Relaxed structures from a DFT study of In2O3 (Ia-3) with H on 1.04% of the O sites (4.8×10²⁰ cm⁻³); periodic array of neutral dopants, at the undoped r2SCAN lattice

They can include metastable forms, forms that only their symmetry keeps from distorting, and reference structures, such as a clean host or a free molecule. Many lattices were held, and may come from another functional.

A doped cell (1 H, 64 In and 95 O atoms), relaxed in r2SCAN on the undoped crystal's lattice:
160
Lattice="0 10.1568 10.1568 10.1568 0 10.1568 10.1568 10.1568 0" pbc="T T T"
O 8.736 8.814 0.964
O 6.048 6.502 1.342
O 3.733 4.106 1.417
In 7.272 5.077 2.539
In 7.962 10.152 2.537
In 5.079 7.613 2.881
In 10.155 12.696 2.881
O 4.104 1.426 3.73
O 6.046 3.652 3.735
O 3.736 6.052 3.655
O 9.186 8.732 3.737
O 6.415 9.184 3.653
O 11.492 11.129 3.655
O 1.422 3.744 4.106
O 6.503 6.418 4.112
O 8.72 11.497 4.108
In 5.074 0.003 5.077
In 7.609 2.88 5.074
In 5.077 5.078 5.078
In 10.153 5.094 5.075
In 2.538 7.28 5.08
In 7.616 7.959 5.077
In 5.073 10.142 5.079
In 10.153 10.159 5.08
In 12.693 12.357 5.078
O 6.503 1.34 6.045
O 3.654 3.743 6.049
O 8.729 6.413 6.052
O 11.576 8.817 6.051
O 6.454 11.5 6.05
O 9.217 3.626 6.407
O 4.107 6.507 6.42
O 6.036 8.738 6.422
O 11.124 11.583 6.419
O 9.184 13.815 6.418
O 6.432 4.107 6.5
O 11.495 6.049 6.503
O 1.342 6.079 6.502
O 8.806 9.187 6.502
O 13.894 11.13 6.501
In 5.078 2.54 7.275
In 10.156 7.623 7.279
In 2.88 5.081 7.618
In 7.965 5.076 7.617
In 7.27 10.157 7.621
In 12.352 10.161 7.618
In 17.423 10.157 7.617
In 7.958 15.234 7.622
In 10.138 2.543 7.963
In 5.101 7.595 7.964
In 15.235 7.62 7.964
In 10.155 12.698 7.959
O 8.83 0.962 8.72
O 11.492 4.093 8.719
O 6.428 6.037 8.736
O 3.776 9.163 8.745
O 13.893 9.19 8.735
O 8.807 11.13 8.737
O 11.497 14.272 8.733
O 9.194 6.494 8.815
O 0.988 8.71 8.826
O 11.125 8.735 8.824
O 6.033 11.577 8.813
O 16.211 11.582 8.814
O 14.266 13.809 8.816
O 9.184 16.659 8.822
O 8.737 3.729 9.178
O 3.661 6.413 9.191
O 13.806 6.422 9.19
O 6.515 8.81 9.189
O 16.662 8.817 9.187
O 11.576 11.501 9.189
O 8.733 13.894 9.19
In 12.697 2.877 10.141
In 0.002 10.145 10.149
In 5.083 5.073 10.158
In 10.161 5.076 10.157
In 15.233 5.083 10.158
In 7.624 7.27 10.16
In 2.557 7.938 10.182
In 12.694 7.965 10.159
In 5.096 10.148 10.172
In 10.153 10.16 10.156
In 15.235 10.155 10.155
In 17.779 12.347 10.155
In 7.615 12.357 10.156
In 12.697 13.038 10.155
In 10.154 15.231 10.161
In 7.614 17.429 10.16
O 11.582 6.42 11.128
O 8.736 8.814 11.13
O 3.639 11.49 11.106
O 13.81 11.496 11.131
O 6.498 13.894 11.124
O 16.673 13.894 11.12
O 11.578 16.572 11.131
O 11.131 3.641 11.483
O 6.049 6.501 11.498
O 4.113 8.734 11.505
O 14.263 8.731 11.502
O 9.188 11.58 11.511
O 19.359 11.574 11.485
O 11.131 13.808 11.509
O 8.821 6.042 11.58
O 11.491 9.202 11.6
O 6.418 11.132 11.584
O 16.585 11.122 11.573
O 13.898 14.263 11.583
O 8.815 16.201 11.585
O 11.501 19.347 11.571
In 10.157 7.611 12.349
In 5.069 12.7 12.349
In 15.256 12.7 12.331
In 10.153 17.774 12.354
In 12.356 5.077 12.695
In 13.042 10.149 12.693
In 2.878 10.16 12.699
In 7.955 10.153 12.689
In 12.36 15.243 12.691
In 17.435 15.235 12.695
In 10.151 12.703 13.043
In 15.237 17.774 13.041
O 6.423 9.191 13.813
O 8.815 14.262 13.819
O 18.972 14.265 13.811
O 13.895 16.205 13.815
O 11.128 6.514 13.9
O 9.184 8.724 13.893
O 11.523 11.14 13.902
O 14.303 11.568 13.87
O 16.198 13.814 13.893
O 11.129 16.657 13.892
O 13.8 8.821 14.274
O 8.752 11.493 14.279
O 11.581 13.892 14.275
O 16.665 16.578 14.263
O 13.811 18.974 14.266
In 12.798 12.408 15.136
In 10.153 5.082 15.234
In 7.608 7.958 15.239
In 10.134 10.122 15.21
In 17.766 13.037 15.234
In 15.25 15.253 15.238
In 12.696 17.437 15.237
O 11.581 8.883 16.222
O 13.822 13.907 16.201
O 18.888 16.583 16.209
O 13.767 11.163 16.628
H 10.929 11.601 16.58
O 14.266 16.664 16.579
O 16.208 18.891 16.577
O 8.826 9.198 16.662
O 16.576 14.265 16.661
In 10.145 7.614 17.444
In 15.23 12.708 17.44
In 12.408 10.076 17.818
In 13.035 15.25 17.778
O 16.573 16.205 18.889
O 14.258 13.819 18.966
O 11.593 11.487 19.228
